Simulation summary

titanium tin oxide (TiSnO3) (P-31c) was studied in TASK, where its theoretical energy band gap equals 1.93 eV. As measured, TiSnO3 (R-3) has a band gap of 1.82 eV (powder, diffuse reflectance). Within Meep, on r2SCAN+rVV10 with the gap of HSE06, Pb3Se2S (P-3m1) is found to have a wire-grid extinction ratio (ER) at λ = 365 nm of 43.4 dB and a wire grid polarizer transmission (365 nm) of 65 %. Within r²SCAN, W3O7N (Amm2) is found to have an atomic volume of 13.4 Å3/atom. Within r²SCAN, CaSi2 (P63/mmc) is found to have a theoretical energy band gap of 0.00 eV. In experiments on CaSi2 (6-layer polytype, R-3m), the band gap is 0 eV (metallic, no gap). Within HSE06, copper gold tantalum telluride (CuAu2TaTe4) (P42/n) is found to have a theoretical energy band gap of 1.24 eV. potassium magnesium telluride (K2Mg3Te4) (P1) was studied in r2SCAN+rVV10, where its atomic volume equals 34.3 Å3/atom. Within r2SCAN+U+rVV10 with independent particles and HSE06's gap, at long wavelengths, dysprosium copper oxide (DyCuO3) (Pnma) (gap: HSE06, wavelength: 589, thickness: 30) is found to have an index of refraction n(λ → ∞) at the independent-particle level of 2.81 and a static birefringence Δn (IPA) of 0.134. Within HSE06, MgV2F6 (C2/m) (temperature: 300) is found to have a proportion of heat-carrying phonon scattering due to 4-phonon interactions at room temperature (Peierls-Boltzmann equation, HSE06 hybrid functional) of 9.0 % and a phonon mean free path at 50% cumulative lattice thermal conductivity at room temperature (BTE, HSE06) of 21.0 nm. Within r²SCAN, the (100) surface of Hf2TiNb3O9N3 (P21) is found to have a γ_surf of 1.38 J/m2. lithium manganese nitride (Li2Mn2N3) (C2/m) was studied in r²SCAN, where its atomic volume equals 10.5 Å3/atom. Within r²SCAN, the (331) surface of Sc2CdZn (Fm-3m) is found to have an electron work function of 3.63 eV. SbAsTe3 (R3m) was studied in r2SCAN+rVV10, where its modulus of rigidity (G) equals 21 GPa and its E equals 52 GPa. Within r2SCANh, mercury cadmium arsenide (HgCdAs4) (F222) is found to have a theoretical smallest direct band-gap energy E_g,dir of 1.09 eV, a ρ_calc of 6.66 g/cm^3 and an energy relative to competing phases of 16 meV/atom. Within r²SCAN, barium cobalt germanide (BaCo2Ge2) (I4/mmm) is found to have a net spin moment of 0.00 μB/atom. Within r²SCAN, Sc2AsSe (I41/amd) (spin-orbit: if heavy) is found to have a line resistivity at 8 nm linewidth and 300 K (square cross-section, r2SCAN with any spin-orbit coupling correction) of 29.4 μΩ-cm. Ir4Ge3Sb6Te3 (R-3) was studied in r²SCAN, where its theoretical energy band gap equals 0.62 eV. Within r2SCAN's bands fitted to HSE06's (with spin-orbit coupling), Hg4As3P5 (P1) (temperature: 600, bands: hse06, carriers: holes, doping: 19) is found to have an E_CBM − E_VBM of the bands used (HSE06+SOC) of 1.38 eV. Within the Wannier-Mott model (on r2SCAN's masses and permittivity), GaSeCl (Pnnm) is found to have an E_b (Wannier-Mott) of 0.134 eV and a Wannier-Mott exciton radius of 11.4 angstrom. InGaF6 (Pn-3) was studied in DD-r2SCANH with spin-orbit coupling, where its bandgap difference (lowest direct − fundamental, DD-r2SCANH) equals 0.00 eV. The (01-15) facet of beryllium gallium fluoride (Be2GaF7) (R-3) was studied in r²SCAN, where its γ_surf equals 0.64 J/m2. Within Boltzmann equation in PET-MAD, on a structure that the potential relaxed and DFT didn't, TaV2PO10 (P4/n) (temperature: 300) is found to have a MLIP-BTE ⟨κ_lat⟩ at room temperature of 4.86 W/m-K, a κ_L along the highest-κ_L direction (BTE, MLIP, 300 K) of 6.29 W/m-K, a lowest directional lattice thermal conductivity at room temperature from the Boltzmann transport equation with a machine-learning interatomic potential of 1.99 W/m-K, a highest-to-lowest directional ratio of lattice thermal conductivity κ_l at room temperature obtained by solving the BTE with a machine learning potential (MLP) of 3.16, a Tr(κ_L)/3 of the isotope-pure crystal at room temperature from the phonon Boltzmann equation with an ML interatomic potential of 4.86 W/m-K and a mode-averaged relative phonon linewidth ⟨Γ/ω⟩ (MLFF + BTE, 300 K) of 2.63 %. Within r2SCAN+rVV10, KNaAl2Sb8 (Pm) is found to have a modulus of rigidity (G) of 16 GPa and an E of 40 GPa. Within r²SCAN, yttrium manganese hydride (YMn2H6) (F-43m) is found to have a bulk modulus B_0 of 96 GPa. ZnGa2GeN4 (I-42m) was studied in HSE06, where its electron Fermi-surface complexity factor calculated with the HSE06 hybrid functional equals 1, its minimum eigenvalue of the electron effective mass tensor at the HSE06 level equals 0.20 m_e, its effective mass m* of electrons along the axis of largest mass from the HSE06 hybrid functional equals 0.21 m_e, its minimum vertical separation between the two lowest conduction bands near the CBM (HSE06) equals 1.41 eV, its assured electron complexity factor (HSE06) equals 1 and its assured electron density-of-states effective mass (HSE06) equals 0.20 m_e. terbium vanadium boride (TbVB4) (Pbam) was studied in GGA-PBEsol, where its electron-phonon resistivity at room temperature along the direction of highest conductivity equals 29.31 μΩ-cm, its ratio of the resistivity along the least conductive direction to that along the most conductive equals 2.06, its electron-phonon resistivity at 77 K in the Ziman approximation equals 2.67 μΩ-cm, its phonon-limited TCR at room temperature equals 0.490 % per K, its Drude relaxation time at room temperature equals 34.1 fs and its plasma frequency (PBEsol) equals 1.84 eV. Within r²SCAN, Sc3B4O (P-6m2) is found to have an atomic volume of 10.4 Å3/atom. Cu3TaO4 (I23) was studied in Meep, on r2SCAN+U with the gap of HSE06, where its wire-grid extinction ratio (ER) at λ = 193 nm equals 23.0 dB and its wire grid polarizer transmission (193 nm) equals 30 %. Sc25Pt4Au21Sn21Sb4 (R3m) (temperature: 300) was studied in Boltzmann equation in r2SCAN+rVV10, where its r²SCAN+rVV10 κ_l,avg at room temperature equals 8.4 W/m-K, its lattice contribution to the thermal conductivity along the least conducting axis at room temperature, calculated by solving the BTE with the r²SCAN functional equals 8.04 W/m-K, its lattice thermal conductivity anisotropy ratio κ_max/κ_min at room temperature (BTE, r2SCAN) equals 1.14 and its r2SCAN Boltzmann-equation mean phonon linewidth relative to frequency at room temperature equals 0.63 %. Ba(N3)F (P63/mmc) was studied in HSE06, where its net spin moment equals 0.00 μB/atom. K2BaYSe3Br (P21/m) was studied in r²SCAN, where its atomic volume equals 32.5 Å3/atom. Within r²SCAN, the (611) facet of hafnium phosphide (Hf3P4) (I-43d) is found to have a γ_surf of 1.13 J/m2. Within HSE06, vanadium sulfide (VS3) (Pnnm) is found to have a theoretical smallest direct band-gap energy E_g,dir of 1.50 eV.